Simulation summary

revTPSS run on Cu₂ZnSi₂ in C2/m, on the lattice of Ag2ZnSi2 finished: calculated energy gap = 0.00 eV
hybrid DFT (HSE06) run on Mg₂PbHg₄Te₇ in R3m finished: calculated minimum direct energy gap = 0.660 eV
DFT-PBEsol run on Na₂AlF₅ in Immm (remark: doubtful) finished: directionally averaged hole effective mass (harmonic mean) = 3.324 m_0
r2SCAN+rVV10 run on C₂H₆Hg in P2₁/c, at 0.5 GPa finished: calculated energy gap = 4.53 eV
DFT (LDA) run on CsPbF3 in R3c finished: directionally averaged hole effective mass (harmonic mean) = 0.632 m_0
r2SCAN+rVV10 run on Mn3Sn in Pm-3m (remark: not the ground state) finished: average DOS within approximately ±0.2 eV of the Fermi level = 1.069 states/eV per atom, Fermi-surface average of vF = 3.254 10⁵ m/s, near-EF spin polarization = -63.33 %, highest spin moment of any atom = 3.700 μ_B [measured: Mn3Sn (P63/mmc): ordered moment = 2.54 μB (single crystal, for Mn, single-crystal neutron diffraction at 300 K)]
hybrid DFT (HSE06) run on Ir₂C in Pnnm finished: calculated energy gap = 0.00 eV
r2SCAN+rVV10 run on SnGeP₄Te₈ in C2/m finished: formation energy = 0.12 eV per atom